Simulation summary

AM05 run on tetragonal SbSO in I4/mmm, uniaxial strain ∥ [110]: -2% finished: volume = 17.3 Å³ per atom
r²SCAN+D3(BJ) run on InAlPAs in Pmm2, +0.75% uniaxial strain along [001] finished: volume = 23.9 Å³ per atom
HSE03 run on Hf4N in Pm-3m finished: volume = 18.3 Å³ per atom
hybrid DFT (HSE06) run on orthorhombic ZrHfGe₂O₈ in Immm, at a pressure of 5 GPa finished: volume = 10.8 Å³ per atom
hybrid DFT (HSE06) run on tetragonal OsSi₂ in P4/mmm finished: volume = 14.5 Å³ per atom
hybrid DFT (HSE06) run on LuScV2O8 in I-4m2 finished: volume = 12.2 Å³ per atom
SevenNet-l3i5 (machine-learned potential) run on cubic ScAgCd₂ in Fm-3m, biaxial ε∥ = +0.8%, (111) plane finished: volume = 20.5 Å³ per atom
SevenNet-l3i5+D3(BJ) (machine-learned potential) run on CsRbLiBi in P21/m (remark: doubtful: it relaxed to a cell whose proportions differ from the given one's by over 8%) finished: volume = 41.1 Å³ per atom
DFT (r2SCAN) run on In2OTe2 in I41md finished: volume = 39.9 Å³ per atom
DFT (r2SCAN) run on rhombohedral In₇N₃Sb₄ in R3 finished: volume = 24.7 Å³ per atom
hybrid DFT (HSE06) run on monoclinic ScSbO₃ in C2/m finished: volume = 14.1 Å³ per atom
PET-OMat-S+D3(BJ) (machine-learned potential) run on Mg2HgZn5Te8 in P3m1 finished: volume = 30.2 Å³ per atom
GFN1-xTB (tight binding) run on orthorhombic SnGe in Pmna finished: volume = 28.3 Å³ per atom
PET-MAD-S 1.6 (machine-learned potential) run on ScCuAl2 in C2/m finished: volume = 16.1 Å³ per atom
optB86b-vdW run on rhombohedral Th₃As₄ in R-3m finished: volume = 26.9 Å³ per atom
rSCAN run on chalcopyrite AgAlS₂ finished: volume = 21.1 Å³ per atom; vs expt.: volume 20.80 Å³/atom (diffraction)
DFT (LDA) run on CdZn3Hg2S5Se in Cm, +3.6% biaxial strain in the (001) plane finished: volume = 22.8 Å³ per atom
DFT (r2SCAN) run on monoclinic Sr₂Hf₃S₈ in C2/m, at a pressure of 6 GPa finished: volume = 23.4 Å³ per atom
PET-MAD-S 1.6+D3(BJ) (machine-learned potential) run on monoclinic HgNO₂ in P2₁/c, at a pressure of 3 GPa finished: volume = 13.8 Å³ per atom
PET-OMat-S+D3(BJ) (machine-learned potential) run on rock-salt CaO in Fm-3m, -1% biaxial strain in the (110) plane finished: volume = 13.6 Å³ per atom; vs expt.: unstrained CaO (Fm-3m): volume 13.95 Å³/atom (298 K, diffraction)
DFT (r2SCAN) run on trigonal V₃TiC₂Ge₂ in P3m1 finished: volume = 12.1 Å³ per atom
PET-OMAD-S (machine-learned potential) run on L10 PdCu in P4/mmm finished: volume = 13.0 Å³ per atom; vs expt.: PdCu (Pm-3m): volume 13.34 Å³/atom (diffraction)
PET-OMAD-S+D3(BJ) (machine-learned potential) run on tetragonal ZnHg₄Se₅ in I-4m2 finished: volume = 26.5 Å³ per atom
DFT (r2SCAN) run on tetragonal Zr₆AlSn in P4/mmm finished: volume = 21.6 Å³ per atom